crystal  symmetry  system  theory  result  expt.
CaSi₂  No. 191  on the lattice of BaSi2  M06-SX  electronic density of states near the Fermi level (within about 0.2 eV) 0.403 states/eV per atom  -
Au₂YBa  No. 123  -  MS-B86bl  formation energy from the elements -0.79 eV per atom  -
L12 ZrPt3  Pm-3m  +1.5% biaxial strain in the (001) plane  PBEsol  average volume per atom 16.2 Å³ per atom  unstrained ZrPt3 (Pm-3m): volume = 15.88 Å³/atom (diffraction)
InSrAs  No. 156  -  LDA  electron effective mass m* 0.20 m₀  -
Cu₂HfLa  No. 123  -  PBEsol  electronic density of states near the Fermi level (within about 0.2 eV) 1.079 states/eV per atom; average Fermi velocity 3.351 10⁵ m/s; ħω_p (directional average) 5.164 eV; ab-plane unscreened plasma frequency 5.332 eV; ħω_p,c 4.813 eV; orientation-averaged ρλ product 8.955 10⁻¹⁶ Ω m²  -
FeCr₂  No. 63  -  MACE-MPA-0 (machine-learned potential)  Hill-averaged shear modulus GH 95.43 GPa; VRH Young's modulus 239.4 GPa; Poisson's ratio from the Hill-averaged bulk and shear moduli 0.254; aggregate compressional wave velocity VP 6.176 km s⁻¹; isotropic aggregate VS 3.545 km s⁻¹; Debye temperature derived from elastic moduli 517.1 K  -
Zr3Hf2TiGe2Si  Amm2  -  r²SCAN  volumetric mass density 8.233 g/cm³; mean distance to the closest neighbouring atom 2.719 Å; a 3.783 Å; cell length b 12.59 Å; unit-cell parameter c 7.216 Å; average distance from Ti to its 12 nearest neighbors 2.974 Å  -
MgHg₂PbTe₃S  No. 1  -  r²SCAN  formation energy from the elements -0.46 eV per atom  -